Simulation summary

Q: What does HSE06 hybrid DFT give for CoSnF6 in R-3?
A: The calculated Eg is 4.15 eV.

Q: What does HSE06 hybrid DFT give for SrCd3O4 in Pm-3m?
A: The calculated Eg is 1.00 eV.

Q: What does HSE06 hybrid DFT give for Sr2PbS4 in P2_1/m?
A: The calculated Eg is 2.13 eV.

Q: What does r2SCAN meta-GGA give for V2Fe in Cmcm?
A: The calculated Eg is 0.00 eV.

When unstrained AlAs (cubic, F-43m) is measured, the band gap is 2.16 eV (indirect).
Task: estimate the BEEF-vdW result for B8 AlAs (+2% uniaxial deformation along [0001]).
Answer: calculated Eg 0.00 eV

In experiments on unstrained NaAsS2 (P21/c), the band gap is 2.23 eV.
Task: estimate the B1WC result for NaAsS2 in Pm (in the unit cell of NaSbS2).
Answer: calculated Eg 1.12 eV

Q: What does HSE06 hybrid DFT give for AuAg2Zn in I-4m2 (in the unit cell of AuCu2Zn)?
A: The calculated Eg is 0.00 eV.

Q: What does GW (G₀W₀@r2SCAN) give for HgZn4Se2Te3 in R3m (+2.4% strain along the [11-20] axis, no transverse cell relaxation)?
A: The calculated Eg is 0.60 eV.